DFT results

trigonal ordered Hg$_{0.5}$Zn$_{0.5}$S (#156) by PET-OMAD-S (machine-learned potential) -> volume 22 A^3/atom
orthorhombic LuVCd (#42) by revPBE (remark: doubtful: it includes the strain energy of another functional's geometry) -> ΔE$_f$ 0.1 eV atom⁻¹
trigonal GaAl$_2$As$_3$ (#156), +1.6% uniaxial strain along [1-100] by DFT (PBEsol) -> length of lattice vector a 4.057 Å, c-axis length 9.799 Å, crystal density 4.187 g/cc, mean nearest-neighbour distance 2.459 Å, minimum first-shell coordination distance d$_{min}$ of As 2.455 Å, longest As–X distance (X = first-shell neighbor) 2.476 Å
hcp palladium, +2% biaxial strain in the (10-10) plane, other dimensions held by EAM (force field) -> E(ε) − E(0) 14.84 meV per atom, average of the two in-plane principal stresses (tension taken as positive) 7.586 GPa
6R-calcium digermanide (#166) by DFT (PBEsol) -> Voigt–Reuss–Hill shear modulus 33.63 GPa, E$_{Hill}$ 83.46 GPa, single-crystal elastic constant C11 100.7 GPa, single-crystal elastic constant C12 34.96 GPa, single-crystal elastic constant C13 32.85 GPa, single-crystal elastic constant C33 82.88 GPa
tetragonal ordered FeSe$_{0.5}$Te$_{0.5}$ (#99), -1.2% biaxial strain in the (001) plane by r2SCAN+rVV10 -> density of states N(E) averaged over approximately E$_F$ ± 0.2 eV 0.601 states/eV per atom, Fermi velocity averaged over the Fermi surface 3.475 10⁵ m/s, degree of spin polarisation around E$_F$ 44.66 %, largest local magnetic moment (spin contribution) 2.490 Bohr magnetons
orthorhombic ordered Ta$_{0.5}$Nb$_{0.5}$O$_2$ (#65) by PW91 -> density of states N(E) averaged over approximately E$_F$ ± 0.2 eV 0.489 states/eV per atom
VW3Ge2Si6 (Cm), -1% biaxial strain in the (100) plane by DFT (PBEsol) -> volume 13 A^3/atom
Li2TaAsO6 (R3) by PW91 (remark: doubtful: it includes the strain energy of another functional's geometry) -> ΔE$_f$ -2.1 eV atom⁻¹
cubic germanium nitride (Ge$_3$N$_4$) (#220) by MACE-MPA-0 (machine-learned potential) -> volume 12 A^3/atom
orthorhombic Mg$_3$NAs (#62) by HSE06@PBE -> calculated E$_g$ (direct) 2.319 eV
orthorhombic K$_4$ZnP$_2$ (#20), +3% biaxial strain in the (001) plane by DFT (PBEsol) -> E(ε) − E(0) 5.363 meV per atom, average of the two in-plane principal stresses (tension taken as positive) 1.129 GPa
Ba2AlTaO6 (P4/mmm), -1% biaxial strain in the (001) plane by DFT (PBEsol) -> static dielectric constant ε$_0$ 35
trigonal ordered Cd$_{0.5}$Zn$_{0.5}$Te (#156), +1.6% biaxial strain in the (0001) plane by MACE-MPA-0+D3(BJ) (machine-learned potential) -> E(ε) − E(0) 4.239 meV per atom, average of the two in-plane principal stresses (tension taken as positive) 1.296 GPa
trigonal ordered Mg$_{0.5}$Zn$_{0.5}$O (#156), -2% uniaxial strain along [0001] by DFT (PBE) -> static dielectric constant ε$_0$ 8
hexagonal TiCoSi (#189) by PET-OMat-S (machine-learned potential) -> volume 13 A^3/atom
monoclinic GaAlO$_3$ (#8), -0.75% biaxial strain in the (001) plane by DFT (PBEsol) -> length of lattice vector a 11.98 Å, lattice parameter b 2.960 Å, c-axis length 5.748 Å, crystal density 4.856 g/cc, mean nearest-neighbour distance 1.824 Å, minimum first-shell coordination distance d$_{min}$ of O 1.778 Å
SnWO5 (Pmm2) by DFT (PBE) -> calculated E$_g$ (direct) 0.707 eV
tetragonal WSi2 (I4/mmm), -2.4% biaxial strain in the (001) plane by PBE+SOC -> density of states N(E) averaged over approximately E$_F$ ± 0.2 eV 0.107 states/eV per atom
trigonal BaAg$_2$S$_2$ (#164) by HSE06@PBE -> calculated E$_g$ (direct) 1.980 eV
triclinic Si$_3$GeN$_4$SeO (#1), P1 order with 54% unlike pairs by DFT (PBEsol) -> length of lattice vector a 4.908 Å, lattice parameter b 5.553 Å, c-axis length 5.644 Å, crystal density 3.818 g/cc, mean nearest-neighbour distance 1.766 Å
cubic LiInIr$_4$O$_8$ (#216), +2% biaxial strain in the (001) plane by DFT (PBE) -> volume 13 A^3/atom
monoclinic SnPtS$_2$Se$_2$ (#6), at 8 GPa by PBE+D3(BJ) -> longest S–X distance (X = first-shell neighbor) 2.576 Å, volumetric change -12.20 %
hexagonal LuZn$_3$PAs$_2$ (#187) by rev-vdW-DF2 -> harmonic mean of the directional hole effective masses 0.110 m₀
hexagonal Ba$_3$SrNb$_2$O$_9$ (#194), +1.5% uniaxial strain along [1-100] by DFT (PBEsol) (remark: doubtful) -> m$_e$* 1.55 m₀
orthorhombic Ag$_2$CuSn (#25) by DFT (PBEsol) -> volume 17 A^3/atom
Ti (P6/mmm) by SevenNet-l3i5 (machine-learned potential) -> Debye temperature Θ$_D$ from the average sound velocity 257.0 K [measured: Ti (hcp, P63/mmc): Debye temperature = 420 K (determined near 4 K)]
CaSnCl4 (P4/nmm) by HSE06@PBE -> calculated E$_{gap}$ 3.8 eV
tetragonal Al$_2$CoCu (#123) by DFT (PBEsol) -> crystal density 6.034 g/cc, mean nearest-neighbour distance 2.482 Å, length of lattice vector a 2.855 Å, c-axis length 5.956 Å, ⟨d$_{NN}$⟩ (Al site, 14-fold coordination) 2.675 Å
ZnTe (P6222) by PBE0@PBE -> calculated E$_{gap}$ 1.9 eV [measured: ZnTe (F-43m): band gap = 2.26 eV]
tetragonal La$_2$CoO$_4$ (#139), +2% biaxial strain in the (001) plane, other dimensions held by DFT (PBEsol) -> magnetic moment per atom 0.3 μB per atom
orthorhombic thallium metavanadate (TlVO$_3$) (#57) by DFT (PBEsol) -> volume 16 A^3/atom